First-principles data

Calculations on the (11-20) surface of NiAs-type ZrTe (space group P63/mmc) (5.6 Å film) with PBEsol yield a calculated band gap of 0.00 eV.

Calculations on ScAlO3 (space group R3c) with optB86b-vdW yield a calculated band gap of 4.77 eV.

With PBE0@PBE, we obtain for YNbO₄ (space group P2/c, No. 13) a calculated band gap of 6.11 eV. In experiments on YNbO4 (monoclinic fergusonite, C2/c), the band gap is 4.55 eV (powder, UV-vis diffuse reflectance).

Calculations on cubic AlP with HSE06 yield a calculated band gap of 2.39 eV. Measurements on AlP (F-43m) find a band gap of 2.45 eV (300 K, indirect).

Calculations on Cs₄Sn₃PbF₁₂ (space group Im3̄m, No. 229) with HSE06@PBE yield a calculated band gap of 2.48 eV.

Calculations on IrCo6 (space group R-3) with PBEsol yield a calculated band gap of 0.00 eV.

Calculations on rhombohedral perovskite LaAlO₃ with PBE0 yield a calculated band gap of 6.29 eV. As measured, LaAlO3 (R-3c) has a band gap of 5.6 eV (perovskite).

With optB86b-vdW, we obtain for the (001) surface of fcc Ir (space group Fm-3m) (11.5 Å film) a calculated band gap of 0.00 eV. When bulk Ir (fcc, Fm-3m) is measured, the band gap is 0 eV (a metal, no gap).

Calculations on ZnCdHfSnO₆ (space group R3, No. 146) with HSE03 yield a calculated band gap of 3.71 eV.

Calculations on the (010) facet of ordered AlP₀.₂₅As₀.₇₅ (space group Cm, No. 8) (4.0 Å film) with PBE yield a calculated band gap of 2.01 eV.

Calculations on the (100) facet of anti-K2NiF4-type Ca₄Bi₂O (9.4 Å film) with HSE06@PBE yield a calculated band gap of 0.65 eV.

Calculations on the (010) surface of GeSi2N4 (space group P21/m) (4.4 Å film) with PBE+D3(BJ) yield a calculated band gap of 0.64 eV.

With HSEsol, we obtain for the (0001) facet of ilmenite TiFeO₃ (9.2 Å film) a calculated band gap of 1.70 eV.

Calculations on the (010) facet of ordered GeS₀.₂Te₀.₈ (space group Cm, No. 8) (8.1 Å film) with HSE06@PBE yield a calculated band gap of 0.99 eV.

With HSE06@PBE, we obtain for the (010) facet of ordered Ge₀.₅Sn₀.₅O₂ (space group Cmmm, No. 65) (9.8 Å film) a calculated band gap of 2.43 eV.

With r2SCAN+rVV10, we obtain for zircon-type CaCrO₄ a calculated band gap of 2.57 eV.

Calculations on the (001) facet of B27 TiSi (10.0 Å film) with vdW-DF-C09 yield a calculated band gap of 0.00 eV. Experimentally, bulk TiSi (Pnma) has a band gap of 0 eV (metallic, no gap).

With HSE06, we obtain for the (100) facet of Hg₂MgSeTe₂ (space group I4̄m2, No. 119) (6.9 Å film) a calculated band gap of 1.52 eV.

Calculations on the (100) facet of PtNiAl₂ (space group Pmn2₁, No. 31) (8.3 Å film) with LDA (VWN) yield a calculated band gap of 0.00 eV.

Calculations on a freestanding sheet of beta-PbO (space group Pbcm, No. 57) (2 layers) with PBE+D3(BJ) yield a calculated band gap of 2.38 eV. Experimentally, bulk PbO (β-PbO massicot, orthorhombic, Pbcm) has a band gap of 2.7 eV.

With B3PW91, we obtain for BAl3Sb2As2 (space group Amm2) a calculated band gap of 0.99 eV.

With PBEsol+D3, we obtain for BiSb₃Te₆ (space group Pm, No. 6) a calculated band gap of 0.00 eV. In the lab, BiSb3Te6 (alloy, R-3m) shows a band gap of 0.17 eV (FTIR absorption edge).

Calculations on the (001) facet of GeTe (space group Pnma, No. 62) (8.5 Å film) with PBEsol yield a calculated band gap of 0.58 eV. Experimentally, bulk GeTe (amorphous) has an optical gap of 0.7 eV (298 K, Tauc gap).

With PBE, we obtain for the (112̄0) facet of ordered Cd₀.₅Zn₀.₅Se₀.₅Te₀.₅ (space group R3m, No. 160) (15.3 Å film) a calculated band gap of 1.13 eV.

With revPBE, we obtain for ordered Hg₀.₅Zn₀.₅Se (space group P3m1, No. 156) a calculated band gap of 0.00 eV.

With PBE, we obtain for CaF₂ (space group Fm3̄m, No. 225) a calculated band gap of 7.10 eV. Experimentally, it has a band gap of 12.0 eV (approximate value).

With LDA, we obtain for Cd2AlGa3Se8 (space group C2) a calculated band gap of 1.45 eV.

With HSE06@PBE, we obtain for 2H-GaAs a calculated band gap of 1.39 eV. In experiments on GaAs (phase not stated), the band gap is 1.4 eV (cesiated surface).

Calculations on ordered In₀.₆Ga₀.₄P (space group Imm2, No. 44) with HSE06@PBE yield a calculated band gap of 1.40 eV.

Calculations on the (101̄0) facet of CaAg₄Bi₂ (space group R3̄m, No. 166) (4.2 Å film) with PBE yield a calculated band gap of 0.00 eV.

Calculations on the (112̄0) facet of ilmenite-type LiNbO₃ (5.2 Å film) with HSE06@PBE yield a calculated band gap of 5.65 eV. Measurements on bulk LiNbO3 (R3c) find an optical gap of 3.8 eV (optical absorption).

With RPBE, we obtain for a (001)-oriented film of In₂Sn (about 7 Å thick ({110} on the underlying tetragonal axes), with Cd for the outermost In) a calculated band gap of 0.00 eV.